DFT results

Within r2SCANh, rock-salt SbY (space group Fm-3m, no. 225) is found to have a G_iso of 41.9 GPa, a tensile modulus (isotropic) of 103 GPa, a Poisson coefficient ν in the isotropic approximation of 0.233, an elastic stiffness constant C11 of 154 GPa, an elastic stiffness constant C12 of 20.0 GPa and an elastic stiffness constant C13 of 20.0 GPa.
Within revPBE, face-centered cubic Au is found to have a G_iso of 16.7 GPa, a tensile modulus (isotropic) of 47.9 GPa, a Poisson coefficient ν in the isotropic approximation of 0.437, an elastic stiffness constant C11 of 140 GPa, an elastic stiffness constant C12 of 119 GPa and an elastic stiffness constant C13 of 119 GPa. In experiments on it, the shear modulus is 28 GPa (hard), the Young's modulus is 80 GPa (fcc, 293 K), the Poisson's ratio is 0.42, the C11 is 194 GPa (single crystal) and the C12 is 157 GPa (single crystal, 298 K, adiabatic).